Calculated properties

| Compound | Symmetry | Case | Functional | Remark | Result | observed |
|---|---|---|---|---|---|---|
| B1 PbTe | - | uniaxial [110] strain of +0.75% | PET-OMat-S (machine-learned potential) | - | volume 35.6 Å^3/atom | unstrained PbTe (Fm-3m): volume = 33.90 Å³/atom (diffraction) |
| ScGaO3 | R32 | - | PET-MAD-S 1.6 (machine-learned potential) | - | lowest zone-center optical phonon frequency (negative if imaginary) 181.3 cm-1; lattice thermal conductivity at 300 K, averaged over x, y and z 7.958 W/m-K; phonon thermal conductivity perpendicular to the c-axis at 300 K 8.037 W/m-K; phonon thermal conductivity along the c-axis at 300 K 7.800 W/m-K; isotopically pure lattice thermal conductivity κ_pure at 300 K, averaged over x, y and z 7.984 W/m-K | - |
| ordered CaTiSn0.5Si0.5O5 | C2 | - | DFT-HSE06 | without LO-TO splitting | top zone-centre optical mode 942 cm-1 | - |
| Cs2OsO2F4 | C2/m | - | SevenNet-l3i5 (machine-learned potential) | - | volume 20.1 Å^3/atom | - |
| BeHg3S4 | P-43m | - | DFT-HSE06 | - | ρ_calc 6.843 g/cm^3; mean nearest-neighbour distance 2.299 Å; a-axis length 5.639 Å; avg. NN distance at the Be site (4 neighbors) 2.144 Å | - |
| TiRh5 | Cmmm | +1% uniaxial strain along [001] | DFT (LDA) | - | average DOS within approximately ±0.2 eV of the Fermi level 1.053 states/eV per atom; energy difference ΔE with respect to the unstrained lattice 1.223 meV/atom; longitudinal stress in uniaxial tension (+) or compression (−) 2.788 GPa | - |
| AlSc2Hf | P4/mmm | - | DFT-r2SCAN | - | electrical resistivity at 300 K 43.9 micro-ohm cm | - |
| Ge4C | C2/m | - | DFT (LDA) | - | E_form 0.38 eV atom⁻¹ | - |
| Lu2RuNi3 | R-3m | -1.2% biaxial strain in the (10-10) plane | PET-OMat-S (machine-learned potential) | - | volume 15.1 Å^3/atom | - |
| Ca2Ta2O7 | P-1 | - | DFT-r2SCAN | - | ε(0) 9.2 | Ca2Ta2O7 (monoclinic weberite polytype): static permittivity = 22.6 (ceramic, microwave frequency, corrected for porosity) |
| CaZn2In | P4/mmm | - | GAM | - | bulk modulus B 38 GPa | - |
| CsAsN2 | Fd-3m | - | DFT-HSE06 | doubtful: two programs disagree under PBEsol | volume 16.6 Å^3/atom | - |
| RuAsTe | P2_1/c | - | PET-OMat-S+D3(BJ) (machine-learned potential) | - | E_form -0.43 eV atom⁻¹ | - |
| Mo2TiTe6 | C2/m | constrained to the Zr2TiTe6 lattice | r2SCAN+rVV10 | without LO-TO splitting | top zone-centre optical mode 263 cm-1 | - |
| KTlS | P3m1 | - | DFT-PBEsol | - | electron band mass 0.28 mₑ | - |
| Nb2CuC | P63/mmc | - | DFT-HSE06 | doubtful: it includes the strain energy of another functional's geometry | E_form -0.29 eV atom⁻¹ | - |
| Sc4InN2S | P-6m2 | on the lattice of Sc4InC2S | v2-sregTM | - | average DOS within approximately ±0.2 eV of the Fermi level 0.486 states/eV per atom | - |
| Cs2Ag2HfSe2S2 | C2 | - | DFT-HSE06 | - | volume 31.6 Å^3/atom | - |
| FeIr4Ge3 | P4/mmm | - | PET-OMat-S (machine-learned potential) | - | volume 14.5 Å^3/atom | - |
| Sn3PbSe2Te2 | Fmm2 | - | DFT-PBEsol | - | maximum zone-centre vibrational frequency of the computational cell 115.3 cm-1; alloy formation enthalpy from the Pmm2 parent compounds Pb2SeTe and Sn2SeTe 6.373 meV/atom | - |
| BSeF | P3m1 | - | SOGGA | doubtful: it includes the strain energy of another functional's geometry | E_form -1.28 eV atom⁻¹ | - |
| CaZrPbO5 | P-1 | +2.4% strain along the [100] axis, no transverse cell relaxation | DFT-PBEsol | - | energy difference ΔE with respect to the unstrained lattice 5.079 meV/atom; longitudinal stress in uniaxial tension (+) or compression (−) 4.731 GPa | - |
| In3Ga2As5 | Imm2 | - | DFT-PBEsol | without LO-TO splitting | top zone-centre optical mode 249 cm-1 | In0.6Ga0.4As (alloy, F-43m): highest zone-centre phonon = 255 cm⁻¹ (far-infrared reflectivity) |
| Ir2Si | Fm-3m | - | DFT-r2SCAN | - | lowest zone-center optical phonon frequency (negative if imaginary) 160.1 cm-1 | - |